{"formula": "IrAg2In3", "sg": "P2/m", "xc": "DFT-PBEsol", "volume [Å³ per atom]": 18.6}
{"formula": "SrMgPCl", "sg": "P3m1", "xc": "DFT (LDA)", "remark": "without LO-TO splitting", "highest zone-center phonon [cm⁻¹]": 318}
{"formula": "BaNiO3", "sg": "P63mc", "xc": "optB88-vdW", "remark": "doubtful", "calculated smallest direct gap [eV]": 1.154}
{"formula": "Hf3LiAl2", "sg": "P4/mmm", "xc": "DFT-PBEsol", "bulk modulus [GPa]": 71}
{"formula": "Cs3KSe2", "sg": "P-4m2", "xc": "DFT-PBEsol", "elastic constant C13 [GPa]": 9.33, "elastic constant C33 [GPa]": 24.32, "elastic constant C44 [GPa]": 4.15, "Poisson's ratio (Hill average)": 0.335, "longitudinal speed of sound in a polycrystal [km/s]": 2.436, "transverse speed of sound in a polycrystal [km/s]": 1.215}
{"formula": "TiRuPdPt", "sg": "Pmmm", "xc": "AM05", "density of states within about 0.2 eV of the Fermi level [states/eV per atom]": 0.835, "mean Fermi velocity [10⁵ m/s]": 3.630}
{"formula": "Ag3CuAl4", "sg": "P4/mmm", "xc": "r²SCAN+rVV10", "volume [Å³ per atom]": 15.5}
{"formula": "Y3AuCu2", "sg": "P4/mmm", "xc": "mBEEF", "volume [Å³ per atom]": 21.6}
{"formula": "In2AlP3", "sg": "Cm", "xc": "DFT-PBEsol", "density of states within about 0.2 eV of the Fermi level [states/eV per atom]": 0.350}
{"formula": "In2Al3As2Sb3", "sg": "R3m", "case": "-1.5% (0001) biaxial strain", "xc": "DFT (r2SCAN)", "lowest optical phonon at the zone centre (negative if imaginary) [cm⁻¹]": 35.16}
{"formula": "TaRu7", "sg": "P-6m2", "xc": "DFT (LDA)", "density of states within about 0.2 eV of the Fermi level [states/eV per atom]": 0.874}
{"formula": "Na3TeF", "sg": "Pm-3m", "case": "[111] axis strained uniaxially by +2.4%", "xc": "DFT (r2SCAN)", "static dielectric constant": 9.8}
{"formula": "Hf2Mo2C3N", "sg": "Pmmm", "xc": "PET-OMAD-S (machine-learned potential)", "bulk modulus [GPa]": 267}
{"formula": "Pb4SSe2Te", "sg": "P2/m", "case": "+1.6% (001) biaxial strain", "xc": "DFT (r2SCAN)", "lattice constant a [Å]": 7.743, "lattice constant b [Å]": 4.472, "lattice constant c [Å]": 7.524, "density [g/cm³]": 7.779, "mean distance to the nearest neighbour [Å]": 3.092, "shortest distance from S to its first shell of neighbours [Å]": 3.066}
{"formula": "MgCdHg3O5", "sg": "P1", "xc": "r²SCAN+rVV10", "formation energy [eV per atom]": -0.97}
{"formula": "LiInS2", "sg": "P3m1", "xc": "hybrid DFT (HSE06)", "volume [Å³ per atom]": 20.3, "lab value": "LiInS2 (Pna21): volume 22.43 Å³/atom (diffraction)"}
{"formula": "LiThNTe", "sg": "R-3m", "xc": "DFT-PBEsol", "calculated band gap [eV]": 0.97}
{"formula": "ScIn3GaN5", "sg": "R3m", "xc": "SOGGA", "volume [Å³ per atom]": 14.3}
{"formula": "In4NAs2Sb", "sg": "I-42m", "case": "under 0.5 GPa", "xc": "PET-OMAD-S+D3(BJ) (machine-learned potential)", "volume [Å³ per atom]": 24.7}
{"formula": "CaBiAsO6", "sg": "P312", "xc": "BEEF-vdW", "elastic Debye temperature [K]": 395.6}
{"formula": "In2Al2PAs3", "sg": "P-4m2", "case": "+1% biaxial strain in the (110) plane", "xc": "HSE12", "volume [Å³ per atom]": 25.0}
{"formula": "MnCo3Se4", "sg": "P-43m", "xc": "MACE-MPA-0 (machine-learned potential)", "bulk modulus [GPa]": 43}
{"formula": "CaCl2-type RuO2", "sg": "Pnnm", "xc": "hybrid DFT (HSE06)", "calculated band gap [eV]": 0.00, "lab value": "RuO2 (phase not stated): band gap 0 eV (metallic, no gap)"}
{"formula": "pyrite-type PtSb2", "sg": "Pa-3", "case": "-2.25% biaxial strain in (001), no Poisson relaxation", "xc": "DFT-PBEsol", "lowest optical phonon at the zone centre (negative if imaginary) [cm⁻¹]": 74.37}